Q: What does PBEsol give for the (11-20) facet of trigonal BeCdSSe in P3m1 (17.1 Å thick film)?
A: The ionization potential (IP) is 5.10 eV.

Q: What does PBEsol give for the (001) facet of trirutile Cr2TeO6 (9.1 Å thick film)?
A: The ionization potential (IP) is 6.39 eV.

Q: What does HSE06+D3 give for a 2D form of trigonal HfP2O6F2 in P-3m1 (layer count 1)?
A: The ionization potential (IP) is 9.23 eV.

Task: estimate the N12 result for the (11-20) facet of rhombohedral Cd4HgS4Se in R3m (4.2 Å thick film).
Answer: ionization potential (IP) 5.69 eV

Task: estimate the r2SCAN result for the (11-20) facet of trigonal In2GaNSb2 in P3m1 (8.2 Å thick film).
Answer: ionization potential (IP) 4.79 eV

Task: estimate the LDA result for the (11-20) facet of trigonal In3GaPAs3 in P3m1 (10.5 Å thick film).
Answer: ionization potential (IP) 5.27 eV

Task: estimate the rVV10 result for a 2D form of orthorhombic Pd2Se3 in Cmcm (3L).
Answer: ionization potential (IP) 4.91 eV

Task: estimate the HSEsol result for a neutral Ge vacancy in a sheet of AlGeTe3 (40-atom cell) (remark: doubtful).
Answer: ionization potential (IP) 5.84 eV

Q: What does vdW-DF3-opt2 give for the (001) surface of Sr2SiF8 in C2/m (8.7 Å film)?
A: The ionization potential (IP) is 6.59 eV.

Task: estimate the HISS+SOC result for a sheet of MoSSe in Pnnm (3 layers).
Answer: ionization potential (IP) 5.83 eV

Task: estimate the PBEsol result for the (100) facet of tetragonal K2HgGeSe4 in I-42m (7.9 Å thick film).
Answer: ionization potential (IP) 5.61 eV

Task: estimate the PBEsol result for the (100) facet of orthorhombic CsLi2Sb in Pmmn (14.3 Å thick film).
Answer: ionization potential (IP) 3.48 eV

Task: estimate the HSE06 result for the (110) surface of ThIrBi in F-43m (4.8 Å film).
Answer: ionization potential (IP) 3.59 eV

Q: What does N12 give for the (110) facet of tetragonal Rb4KI5 in I4/mmm (14.5 Å thick film)?
A: The ionization potential (IP) is 5.29 eV.

Q: What does LDA give for the (11-20) facet of CaAl2Si2-type BaMg2As2 in P-3m1 (6.7 Å thick film)?
A: The ionization potential (IP) is 3.67 eV.

Task: estimate the PBEsol result for the (11-20) surface of IrF3 in R-3c (12.4 Å film).
Answer: ionization potential (IP) 6.79 eV

Q: What does HSE06 give for a 2D form of plumboselite (Pb3SeO5) (2L)?
A: The ionization potential (IP) is 5.91 eV.

Q: What does PBEsol+D3(BJ) give for a 2D form of orthorhombic astatine in Cmce (2L)?
A: The ionization potential (IP) is 5.75 eV.

Q: What does LDA give for the (001) facet of orthorhombic GaAl4N5 in Immm (7.2 Å thick film)?
A: The ionization potential (IP) is 4.76 eV.

Q: What does HSE06 give for a 2D form of Sb6SeTe8?
A: The ionization potential (IP) is 5.30 eV.

Q: What does MVS give for the (001) facet of orthorhombic tin dioxide in Pnma (11.3 Å thick film)?
A: The ionization potential (IP) is 8.61 eV.
Experimentally, SnO2 (rutile, P42/mnm) has an ionisation energy of 8.5 eV.

Q: What does HSE06 give for a 2D form of In3GaTe4?
A: The ionization potential (IP) is 5.80 eV.

Task: estimate the HSE06@PBE result for the (010) facet of monoclinic GaAlN2 in Cm (7.9 Å thick film).
Answer: ionization potential (IP) 6.57 eV

Task: estimate the rSCAN result for the (111) facet of cubic uranium dinitride in Fm-3m (18.1 Å thick film).
Answer: ionization potential (IP) 5.68 eV

Q: What does PBEsol give for the (010) facet of monoclinic KCaBrI2 in P2_1/m (6.9 Å thick film)?
A: The ionization potential (IP) is 6.06 eV.

Q: What does r2SCAN give for the (100) facet of tetragonal RbNa2TaSe4 in I-42m (11.3 Å thick film)?
A: The ionization potential (IP) is 6.02 eV.

Q: What does PBEsol give for the (11-20) facet of rhombohedral Li3CuCl4 in R3m (5.7 Å thick film)?
A: The ionization potential (IP) is 5.23 eV.

Task: estimate the LDA result for a 2D form of monoclinic LiH2N in C2/c (3L).
Answer: ionization potential (IP) 4.49 eV

Task: estimate the HSE12 result for the (110) facet of baddeleyite-type hafnia (7.2 Å thick film).
Answer: ionization potential (IP) 7.35 eV

Q: What does HSE06 give for the (110) surface of V2Cr2GaSe8 in Imm2 (5.0 Å film) (remark: doubtful: this k-mesh is coarse for a metal)?
A: The ionization potential (IP) is 5.96 eV.

Task: estimate the HSE06 result for the (010) facet of monoclinic In3Al2NP4 in Cm (5.9 Å thick film).
Answer: ionization potential (IP) 5.84 eV

Q: What does LDA give for a sheet of WMoSe2Te2 in Cm (3 layers) (remark: doubtful)?
A: The ionization potential (IP) is 5.10 eV.